Calculated properties

DFT (PBEsol) run on Fe4UC4 (I4/m) finished: ΔEf = -0.08 eV/atom
rVV10 run on InSbTe2 (R3m) finished: V/N = 34.8 A^3/atom
PET-OMAD-S+D3(BJ) (machine-learned potential) run on BeHgMgS3 (P3m1) finished: minimum optical phonon frequency ω_min at the Γ point (imaginary modes negative) = 35.86 cm-1
DFT (PBEsol) run on Zn3Fe2Ce (P6/mmm) (remark: doubtful) finished: ρ_calc = 8.162 g cm⁻³, average nearest-neighbor distance = 2.579 angstrom, unit cell dimension a = 4.983 angstrom, c lattice constant = 4.238 angstrom, Zn-site bond length averaged over the 8 nearest neighbours = 2.526 angstrom
DFT (r2SCAN) run on AuFe4Mo (F-43m), biaxial ε∥ = +2%, (001) plane (remark: doubtful) finished: V/N = 13.4 A^3/atom
DFT (LDA) run on Fe (Fm-3m), under uniaxial strain of +1.5% in the [111] direction, other dimensions fixed (remark: doubtful) finished: net spin moment = 0.00 Bohr magnetons per atom; vs observed: unstrained Fe (bcc α): saturation moment per atom = 2.2 μB
PBEsol+DMFT run on Mo2BaO4 (Imma) finished: maximum long-time d-shell magnetic moment in the paramagnetic phase = 2.537 μB, largest instantaneous d-shell magnetic moment = 2.769 μB
r2SCAN-L run on AlB2-type HfB2, uniaxial strain ε = +1% along [1-100] finished: V/N = 10.0 A^3/atom; vs observed: unstrained HfB2 (P6/mmm): volume = 9.90 Å³/atom (diffraction)